DFT results

formula	symmetry	method	bulk modulus [GPa]	lab value
antimony sulfochloride (SbSCl)	R3m	r2SCAN+rVV10	26	-
Th2N	R-3m	r²SCAN	70	-
CaIrAs	Pnma	r²SCAN	112	-
Y3IrO6	R-3	r2SCAN+rVV10	147	-
Ca3Ir3In	Cmcm	r²SCAN	78	-
Cr3Nb9S16	P-3m1	r²SCAN	98	-
AlMoO3	R-3	r2SCAN+U	225	-
Cs2Ir2Pt2GeSiAs2	C2	PBEsol	54	-
Sc3Ti3BTe2	P-62m	r²SCAN	96	-
BeZnSi2P4	I-4	r2SCAN+rVV10	99	-
Zn2PbSi6As8	P4332	r²SCAN	54	-
TiW8Si	Cmmm	r²SCAN	270	-
Ni26Pt5AuGe29Si2B	Pm	r²SCAN	150	-
Th3MnSi5	Fdd2	r²SCAN	110	-
LiSiB	P63mc	r²SCAN	119	-
TaNb4S4	I4/m	PBEsol	152	-
CoGa3O6	P21/m	r2SCAN+U	187	-
Bi2GeWO8	P-1	r²SCAN	105	-
dilithium acetylide (Li2C2)	Immm	r2SCAN+rVV10	45	bulk modulus 39 GPa (powder, synchrotron XRD in a diamond anvil cell)
NaSr4GaAs2Te3	C2/c	r2SCAN+rVV10	39	-
Sr2Nb2SiO7	Pca21	r²SCAN	112	-
HfB2O5	P21/c	PBEsol	232	bulk modulus 223 GPa (single crystal, synchrotron single-crystal X-ray diffraction in a diamond anvil cell)
Ag2BeSiSe4	Pc	r2SCAN+rVV10	65	-
CuMo3Te6	P3m1	r2SCAN+rVV10	42	-